DFT results

Formula & Symmetry & System & experimental value & Method & Remark & Result \\
\hline
AgCuGa2Se4 & I-4 & +1% biaxial strain in the (001) plane & - & SevenNet-l3i5 (machine-learned potential) & - & elastic strain energy 0.809 meV atom⁻¹; ⟨σ_∥⟩ (tension positive) 0.534 GPa \\
AlVO4 & P-421m & at 4 GPa & - & DFT (PBEsol) & - & volume 9.4 Å3/atom \\
Hf2Mo3N5 & R-3m & - & - & DFT (PBEsol) & - & density 11.35 g cm⁻³; mean nearest-neighbour distance 2.178 angstrom; lattice constant a 3.188 angstrom; lattice constant c 35.64 angstrom; mean Mo-site bond distance (CN = 6) 2.161 angstrom \\
YRu3Si2 & P6/mmm & -3% biaxial strain in the (0001) plane, other dimensions held & - & DFT (PBEsol) & - & elastic strain energy 40.70 meV atom⁻¹; ⟨σ_∥⟩ (tension positive) -14.41 GPa \\
CdGa2S4 & Fd-3m & +2.4% uniaxial strain along [001], other dimensions held & - & DFT (PBEsol) & - & elastic strain energy 3.287 meV atom⁻¹; uniaxial stress (+ tensile, − compressive) 2.302 GPa \\
ScMg2TaO6 & Fm-3m & - & - & DFT-LDA & - & calculated minimum direct energy gap 1.089 eV \\
rhombohedral KNbO3 & - & +0.5% uniaxial strain along [11-20] & - & DFT (PBE) & doubtful & directional harmonic mean hole mass ⟨1/m_h*⟩⁻¹ 1.649 m_e \\
CdPtInPb & F-43m & - & - & DFT (PBEsol) & - & average DOS within approximately ±0.2 eV of the Fermi level 0.512 states/eV per atom; mean magnitude of the group velocity on the Fermi surface 9.533 10⁵ m/s \\
LuAgPF & R3m & - & - & MS2 & - & calculated minimum direct energy gap 0.775 eV \\
Sb4Si3O12 & I-43d & - & - & DFT (r2SCAN) & - & calculated minimum direct energy gap 4.514 eV \\
Sb2S2Te & I41md & - & - & DFT (PBE) & doubtful: it relaxed to a cell whose proportions differ from the given one's by over 8% & E_f -0.07 eV atom⁻¹ \\
Fe4Mn & Fmmm & - & - & DFT (PBEsol) & - & average DOS within approximately ±0.2 eV of the Fermi level 1.038 states/eV per atom; spin polarisation near the Fermi level 43.33 %; largest local spin magnetic moment μ_spin 2.173 Bohr magnetons \\
rock salt InAs & Fm-3m & +1.6% uniaxial strain along [110] & - & PET-MAD-S 1.6 (machine-learned potential) & - & elastic strain energy 1.139 meV atom⁻¹; uniaxial stress (+ tensile, − compressive) 1.020 GPa \\
PbZrO2Se & P4/mmm & at 5 GPa & - & DFT (PBEsol) & - & effective mass of electrons 0.12 m_e \\
ScAlO3 & R32 & +2.4% uniaxial strain along [0001] & - & DFT (PBE) & - & mean ε_trans -0.534 % \\
CdZn4S5 & R3m & - & - & Stillinger-Weber (force field) & - & volume 20.7 Å3/atom \\
Sc2InN3 & I4/mmm & - & - & DFT (PBEsol) & - & bulk modulus B 199 GPa \\
PbGe & P-3m1 & - & - & DFT (r2SCAN) & - & density 7.289 g cm⁻³; mean nearest-neighbour distance 2.668 angstrom; lattice constant a 4.473 angstrom; lattice constant c 14.72 angstrom; mean Pb-site bond distance (CN = 4) 2.782 angstrom \\
delta′-Ti2N & I41/amd & - & volume = 12.58 Å³/atom (diffraction) & DFT (PBEsol) & - & volume 12.3 Å3/atom \\
SnSiO4 & P2 & - & - & MACE-MPA-0 (machine-learned potential) & without LO-TO splitting & highest-frequency Γ mode without LO–TO splitting 1002 cm^-1 \\
In6TeSe2S3 & Cm & -2.4% uniaxial strain along [100] & - & PBE+D3(BJ) & - & volume 28.5 Å3/atom \\
Fe4PbSi3 & R3 & - & - & PET-OMat-S (machine-learned potential) & - & volume 13.1 Å3/atom \\
W3MoRu2 & Amm2 & - & - & WC+SOC & - & average DOS within approximately ±0.2 eV of the Fermi level 0.834 states/eV per atom \\
CuZr & Cm & +1.5% biaxial strain in the (001) plane, other dimensions held & - & MACE-MPA-0 (machine-learned potential) & - & elastic strain energy 5.070 meV atom⁻¹; ⟨σ_∥⟩ (tension positive) 2.950 GPa \\
hexagonal close-packed Rh & - & +1.6% uniaxial strain along [11-20] & unstrained Rh (Fm-3m): volume = 13.75 Å³/atom (diffraction) & DFT (PBE) & - & volume 14.2 Å3/atom \\
Cd5S3Se2 & R3m & +1.5% uniaxial strain along [0001], other dimensions held & - & DFT (PBEsol) & - & effective mass of electrons 0.08 m_e \\
Ta3VO10 & Pm & on the lattice of Ta3NbO10 & - & DFT (PBEsol) & - & effective mass of electrons 2.79 m_e \\
β-InSe & - & -0.8% biaxial strain in the (0001) plane & unstrained InSe (P63/mmc): highest zone-centre phonon = 226.7 cm⁻¹ (single crystal, Raman) & r2SCAN+D4 & without LO-TO splitting & highest-frequency Γ mode without LO–TO splitting 231 cm^-1 \\
MgPbF6 & P4/mmm & at 4.5 GPa & - & DFT (r2SCAN) & - & average DOS within approximately ±0.2 eV of the Fermi level 0.272 states/eV per atom \\
PbSi4C5 & R3m & -3.6% biaxial strain in the (0001) plane & - & GFN1-xTB (tight binding) & without LO-TO splitting & highest-frequency Γ mode without LO–TO splitting 913 cm^-1 \\
alpha-AuTi3 & Pm-3m & - & - & WC & - & average DOS within approximately ±0.2 eV of the Fermi level 1.573 states/eV per atom \\
MoB2 & P63/mmc & - & MoB2 (R-3m): bulk modulus = 314 GPa (powder, synchrotron XRD in diamond anvil cell to 24.1 GPa) & PET-OMAD-S (machine-learned potential) & - & bulk modulus B 272 GPa \\